First-principles data

Au4GeSiSb4 (Amm2) by DFT (PBEsol) -> enthalpy of formation 0.14 eV per atom
Li4HgGeO4 (C2/m) by PBE+D3(BJ) (remark: doubtful: it includes the strain energy of another functional's geometry) -> enthalpy of formation -1.37 eV per atom
YPtMg (P-62m) by WC -> enthalpy of formation -0.94 eV per atom
Ag3VO3 (I-43m) by PBE+U -> enthalpy of formation -0.92 eV per atom
HfPtSe4 (P21/m) by DFT (r2SCAN) (remark: doubtful: it includes the strain energy of another functional's geometry) -> enthalpy of formation -0.98 eV per atom
WS3 (P4/ncc) by DFT (r2SCAN) (remark: doubtful) -> enthalpy of formation -0.41 eV per atom
Al6N5As (Cm) by DFT (PBE) -> enthalpy of formation -0.98 eV per atom
Hg2ZnSe3 (P3m1) by rev-vdW-DF2 (remark: doubtful: it includes the strain energy of another functional's geometry) -> enthalpy of formation -0.28 eV per atom
V2RhCoGe2 (Pmn21) by DFT (LDA) (remark: doubtful: it includes the strain energy of another functional's geometry) -> enthalpy of formation -0.39 eV per atom
CrTiCN (Cm) by PET-OMat-S (machine-learned potential) -> enthalpy of formation -0.75 eV per atom
PdO8ICl (R3) by rVV10 -> enthalpy of formation 0.00 eV per atom
In2GaAs2Sb (P3m1) by LAK (remark: doubtful: it includes the strain energy of another functional's geometry) -> enthalpy of formation -0.33 eV per atom
SbVO4 (I-4m2) by DFT (PBEsol) (remark: not the ground state) -> enthalpy of formation -1.76 eV per atom
ordered GeS1.5Se0.5 (P3m1) by PBE+D3(BJ) -> enthalpy of formation -0.31 eV per atom
ordered Ta0.5Nb0.5P (Imm2) by DFT (PBEsol) -> enthalpy of formation -1.05 eV per atom
Ga4Sb3As (P-43m) by DFT (PBEsol) -> enthalpy of formation -0.15 eV per atom
TaTiSe2Te2 (P3m1) by rev-vdW-DF2 -> enthalpy of formation -0.69 eV per atom
Sc4In4AlGaN10 (Pm) by DFT (r2SCAN) (remark: doubtful: it includes the strain energy of another functional's geometry) -> enthalpy of formation -0.94 eV per atom
NbMn2 (P63/mmc) by MACE-MPA-0 (machine-learned potential) -> enthalpy of formation -0.22 eV per atom [experiment: formation enthalpy = -45.2 kJ/mol (at 298 K, by drop calorimetry)]
IrNi3Si4 (Pm) by DFT (PBE) -> enthalpy of formation -0.54 eV per atom
GaAlP2 (R3m), R3m order with 38% unlike pairs by MACE-MPA-0 (machine-learned potential) -> enthalpy of formation -0.53 eV per atom
Y6PbSn (P4/mmm) by DFT (LDA) -> enthalpy of formation -0.45 eV per atom
TiSn3S8 (R-3m) by WC (remark: doubtful: it includes the strain energy of another functional's geometry) -> enthalpy of formation -0.74 eV per atom
cryolite-type Na3LuF6 (P21/c) by DFT (PBEsol) -> enthalpy of formation -3.25 eV per atom
Mg3CuS4 (P-6m2) by DFT (PBE) (remark: doubtful) -> enthalpy of formation -0.96 eV per atom
WPtS2Se2 (C2/m) by rev-vdW-DF2 -> enthalpy of formation -0.33 eV per atom
MoSeTe (P-3m1) by DFT (PBE) (remark: doubtful: it includes the strain energy of another functional's geometry) -> enthalpy of formation -0.37 eV per atom
SrZrFe4 (F-43m), spins ferromagnetic by TPSS (remark: doubtful: it includes the strain energy of another functional's geometry) -> enthalpy of formation 0.32 eV per atom
Mg4As2O9 (P-3c1) by DFT (PBE) -> enthalpy of formation -2.03 eV per atom
Ba2CaSn3O9 (Cmmm) by DFT (r2SCAN) (remark: doubtful: it includes the strain energy of another functional's geometry) -> enthalpy of formation -2.42 eV per atom
Sr4MnWO8 (Cmmm) by PBE+U -> enthalpy of formation -2.83 eV per atom
ordered WS1.25Se0.75 (Cm), Cm order with 40% unlike pairs by PET-MAD-S 1.6+D3(BJ) (machine-learned potential) -> enthalpy of formation -0.86 eV per atom